First-principles data

Formula	Symmetry	Case	Theory	Remark	Result	lab value
SSe3Sn5Te	I4mm	at 1 GPa	r2SCAN	-	volume 28 Å^3/atom	-
C16H11BrO	P21/c	at 1.5 GPa	r²SCAN+D3(BJ)	-	theoretical direct band gap 1.918 eV	-
Ag2CuK2PdS4	Cm	-	MACE-MPA-0 (machine-learned potential)	without LO-TO splitting	top zone-centre optical mode 317 cm^-1	-
hexagonal Ni2In	P63/mmc	-	OFR2	-	E_form 0.0 eV per atom	-
paramontroseite VO2	Pnma	+1% uniaxial strain along [001]	BEEF-vdW	-	DOS near EF (about ±0.4 eV) 0.508 states/eV per atom; spin polarization near the Fermi level 95.69 %; largest on-site spin moment 1.050 Bohr magnetons	-
BrCsF6	R-3m	-	AM05	-	volume 19 Å^3/atom	BrCsF6 (R-3): volume 17.48 Å³/atom (diffraction)
F5I	Cmc21	-	HSE06+D3	-	longest I bond length in the first coordination shell 1.912 Å	-
Zn2SiO4-V	Imma	+1.5% biaxial strain in the (001) plane	r2SCAN	-	volume 10 Å^3/atom	unstrained Zn2SiO4 (Imma): volume 9.90 Å³/atom (diffraction)
AgCu4Pt2Ru	R-3m	-	r2SCAN	-	E_form 0.1 eV per atom	-
Zr6IrSb2	P-62m	-1.2% biaxial strain in the (0001) plane	PBEsol	-	DOS near EF (about ±0.2 eV) 0.849 states/eV per atom; E_strain 4.556 meV atom⁻¹; average in-plane normal stress (+ tensile, − compressive) -2.759 GPa	-
β-O7V2Zn2	-	-	LDA	-	theoretical direct band gap 2.608 eV	-
F6InNiTl	P312	on the lattice of TlNiGaF6	HSE06	-	magnetization M 0.2 μ_B/atom	-
Ni3PtAu2Cu9	Cm	-	PET-OMat-S (machine-learned potential)	-	volume 13 Å^3/atom	-
CoGeNi3Si3	R3	-1.5% biaxial strain in the (0001) plane	r²SCAN+rVV10	-	DOS near EF (about ±0.2 eV) 0.309 states/eV per atom; E_strain 5.232 meV atom⁻¹; average in-plane normal stress (+ tensile, − compressive) -5.121 GPa	-
AgCoF6Sr	Cc	-	PBE+U	-	magnetization M 0.4 μ_B/atom	-
As2Ga5PSb2	I-4m2	-	r2SCAN	-	E_form -0.3 eV per atom	-
chalcopyrite AgGaS2	I-42d	-	r2SCAN	-	volume 21 Å^3/atom	volume 21.30 Å³/atom (diffraction)
Al2Rh	Fm-3m	-	rMS-RPBEl	-	E_form -0.7 eV per atom	-
Au2AgCu2In	P-6m2	-	AM05	-	theoretical bandgap 0.0 eV	-
BDyPRu2	Cmcm	-	MACE-MPA-0 (machine-learned potential)	-	volume 15 Å^3/atom	-
C6F8O4	P-1	at 4.5 GPa	rVV10	doubtful	b-axis lattice constant 4.795 Å	-
CoCu4S7Si2	C2	-	LDA	not the ground state	magnetization M 0.2 μ_B/atom	-
O3PbRu	P21/m	-	SCAN+rVV10	-	E_form -1.2 eV per atom	-
Al5CoNiRu3	P4mm	at 8 GPa	MACE-MPA-0 (machine-learned potential)	-	volume 12 Å^3/atom	-
Ni7Ag	Fm-3m	-	PET-OMat-S (machine-learned potential)	-	E_form 0.1 eV per atom	-
ZrMn2Zn3	P4/mmm	-3% biaxial strain in the (001) plane	LDA	-	theoretical bandgap 0.0 eV	-
Co3FeNi3	P63/m	-	HSE06	-	theoretical bandgap 0.0 eV	-
BaScCuSe3	Cmcm	+3% uniaxial strain along [100]	r2SCAN	-	CBM effective mass 0.70 mₑ	-
CaGeF6	P-31c	-	r2SCAN	-	median optical transition energy 15.26 eV	-
AgBSe2	C2/c	-	v2-sregTM	doubtful	CBM effective mass 0.45 mₑ	-
CrNiF6	R-3	-3% biaxial strain in the (0001) plane	r2SCAN	-	magnetization M 0.0 μ_B/atom	-
Mg6O8Pb	Fm-3m	-	vdW-DF-cx	-	E_form -2.5 eV per atom	-